Computed values

[rVV10] C4H8N10O8 (P-1, #2) (remark: doubtful): hole mass (harmonic mean over directions) = 5.136 m_e
[rev-vdW-DF2] ordered WSe1.25Te0.75 (P3m1, #156), biaxial ε_∥ = -1%, (0001) plane (remark: doubtful: the gap is so narrow that the bands may be inverted): hole mass (harmonic mean over directions) = 1.669 m_e
[r2SCAN+SOC] NiPt2Zr3Ge3 (P3m1, #156), biaxial ε_∥ = +0.5%, (11-20) plane: hole mass (harmonic mean over directions) = 0.469 m_e, energy relative to the unstrained cell = 0.778 meV/atom, mean in-plane stress, positive in tension = 1.326 GPa
[LDA+U] calcite-type nickel carbonate, ε_[1-100] = +2%, uniaxial (remark: not the ground state): hole mass (harmonic mean over directions) = 1.531 m_e, largest spin moment on one atom = 1.732 μB [observed: NiCO3 (R-3c): ordered moment = 1.9 μB (for Ni, at 4.5 K, by neutron diffraction, on a powder)]
[r2SCAN] ordered Cs0.5K0.25Rb0.25Mg0.5Cd0.5Sb (Fmm2, #42), ε_[100] = +2.4%, uniaxial: hole mass (harmonic mean over directions) = 0.415 m_e, energy relative to the unstrained cell = 2.638 meV/atom, uniaxial stress, positive in tension = 0.975 GPa
[SCAN+rVV10] C10H6Cl2N2S2 (P-1, #2) (remark: doubtful): hole mass (harmonic mean over directions) = 5.814 m_e
[rev-vdW-DF2] Mo4SeTe7 (P3m1), -3.6% biaxial strain in the (0001) plane (remark: doubtful: two programs disagree under rev-vdW-DF2): hole mass (harmonic mean over directions) = 0.808 m_e
[r2SCAN] ordered Cs0.5Na0.5O4Br0.5Cl0.5 (R3m, #160) (remark: doubtful): hole mass (harmonic mean over directions) = 6.047 m_e
[r2SCAN+D3(BJ)] C12H10Cl2HgN2O4 (P-1, #2), pressurized to 1 GPa (remark: doubtful): hole mass (harmonic mean over directions) = 1.844 m_e
[r2SCAN+rVV10] YAgSTe (R-3m): hole mass (harmonic mean over directions) = 0.742 m_e
[PBEsol] ScZn3AlO6 (R3m), at 3 GPa: hole mass (harmonic mean over directions) = 1.102 m_e
[rVV10] C17H15PO4 (P1, #1) (remark: doubtful: the cell isn't fully relaxed): hole mass (harmonic mean over directions) = 2.715 m_e
[PBEsol+D3] Sn2H2Cl4 (P2_1/c, #14) (remark: doubtful: it relaxed to a cell whose proportions differ from the given one's by over 8%): hole mass (harmonic mean over directions) = 1.341 m_e
[GLLB-SC] Zr3GeO8 (I-42m), at 3 GPa (remark: doubtful): hole mass (harmonic mean over directions) = 2.356 m_e
[r2SCAN] BiScO4 (Cmmm, #65): hole mass (harmonic mean over directions) = 1.650 m_e
[LDA] GaBN2 (P-4m2): hole mass (harmonic mean over directions) = 0.546 m_e